Compound; Space group; Case; expt.; Functional; Result
TiS2; P-3m1, #164; biaxial ε_∥ = -1.5%, (0001) plane; unstrained TiS2 (P-3m1): volume 18.96 Å³/atom (diffraction); PBE+D3(BJ); mean atomic volume 17.5 Å³ per atom
SnCdSe2; -; 2D sheet, using the SnHgSe2 cell parameters; -; PBEsol; calculated lowest direct band-gap energy E_dir 1.729 eV
KPbAs; P63/mmc, #194; -; -; PBEsol; "ρ_calc 5.248 g/cm3; average distance from each atom to its closest neighbor 3.140 Å; unit-cell parameter a 4.925 Å; lattice constant c 9.679 Å; average nearest-neighbor distance at the 3-coordinate Pb site 2.843 Å"
FeRu; Pm-3m; -; -; PET-OMat-S (machine-learned potential); ΔE_f 0.17 eV per atom